In3AlPSb3 [P3m1] by PET-MAD-S 1.6 (machine-learned potential) (remark: without LO-TO splitting) -> highest optical phonon frequency at Γ 343 cm-1
LaAuGa2 [R-3m] by PBEsol -> Debye temperature (elastic) 245.6 K
chalcopyrite AgInSe2 [I-42d] by r2SCAN (remark: without LO-TO splitting) -> highest optical phonon frequency at Γ 207 cm-1 [observed: highest zone-centre phonon = 219 cm⁻¹ (single crystal, polarised far-infrared reflectivity at room temperature)]
In2SnS [I-42d] by PBEsol -> ΔE_f -0.2 eV/atom
CaSn2Te3 [Immm] by LDA -> average electron effective mass 0.12 m₀
ordered Ta0.5Nb0.5N [P31m] by PBEsol -> average volume per atom 11 Å3/atom
TeSe3O8 [Ama2], -2% axial strain in the [010] direction by PET-OMat-S+D3(BJ) (machine-learned potential) -> average volume per atom 15 Å3/atom
KLaSe2 [R-3m] by PBEsol (remark: without LO-TO splitting) -> highest optical phonon frequency at Γ 168 cm-1
LaGa2Al4 [Cmmm] by LDA -> N(E) within ~0.2 eV of E_F 0.577 states/eV per atom
AuCrS2 [R-3m], -1% biaxial strain parallel to (10-10) by r2SCAN -> average volume per atom 19 Å3/atom [observed: unstrained AuCrS2 (R3m): volume = 18.78 Å³/atom (diffraction)]
Ba2ZnNAs [P2_1/m] by PBEsol+D3(BJ) (remark: doubtful) -> harmonic average of the effective mass of holes over crystal directions 0.234 m₀
GaAl2Sb3 [P3m1] by PBEsol -> calculated smallest valence-to-conduction band gap at the same k-point 0.479 eV